Simulation summary

HfSSe (P3m1), biaxially strained by +1% in the (0001) plane | DFT-LDA | lowest optical phonon at the zone centre (negative if imaginary): 110.2 cm⁻¹
L10 AuAg (P4/mmm), under uniaxial strain of -1.5% in the [100] direction | MACE-MPA-0 (machine-learned potential) | lowest optical phonon at the zone centre (negative if imaginary): 84.18 cm⁻¹
Be4TeO7 (F-43m), at a pressure of 12 GPa | DFT (PBEsol) | lowest optical phonon at the zone centre (negative if imaginary): 130.3 cm⁻¹ | mean electronic relative permittivity: 3.290 | long-wavelength refractive index (mean over directions): 1.814 | birefringence (extraordinary less ordinary index): 0.000
WS2 (P63/mmc), -0.75% uniaxial strain along [1-100] | PBE+D3(BJ) | lowest optical phonon at the zone centre (negative if imaginary): 30.11 cm⁻¹ | mean electronic relative permittivity: 11.59 | long-wavelength refractive index (mean over directions): 3.404; vs experimental value: unstrained WS2 (3R, R3m): electronic permittivity = 6.8 (along c, 77 K, derived from reflectance at 0.83 um, liquid-nitrogen temperature); unstrained WS2 (P63/mmc): refractive index = 3.75 (at 1550 nm, in the basal plane, spectroscopic ellipsometry)
MnFe2Pd4Ni5 (Pmm2) | MACE-MPA-0 (machine-learned potential) | lowest optical phonon at the zone centre (negative if imaginary): 85.75 cm⁻¹
SnPb2Si3Ge6 (P31m), (0001) plane strained biaxially by -2.4%, remaining dimensions unchanged | r2SCAN meta-GGA | lowest optical phonon at the zone centre (negative if imaginary): 40.36 cm⁻¹
hcp Y, under uniaxial strain of -1.5% in the [11-20] direction | MEAM (force field) | lowest optical phonon at the zone centre (negative if imaginary): 96.38 cm⁻¹
HfTaN2 (P-6m2), under uniaxial strain of +1.5% in the [0001] direction | PET-OMAD-S (machine-learned potential) | lowest optical phonon at the zone centre (negative if imaginary): 109.3 cm⁻¹
In2GaP3 (Imm2), under uniaxial strain of -0.8% in the [001] direction | PET-OMat-S (machine-learned potential) | lowest optical phonon at the zone centre (negative if imaginary): 66.53 cm⁻¹
SnGeSi2O8 (Immm), at 9 GPa | DFT (PBEsol) | lowest optical phonon at the zone centre (negative if imaginary): 128.1 cm⁻¹ | mean electronic relative permittivity: 3.886 | long-wavelength refractive index (mean over directions): 1.971
HfS2 (Fd-3m) | DFT (PBE) | lowest optical phonon at the zone centre (negative if imaginary): 48.47 cm⁻¹
NaCaBO3 (C2/c) | SevenNet-l3i5+D3(BJ) (machine-learned potential) | lowest optical phonon at the zone centre (negative if imaginary): -51.29 cm⁻¹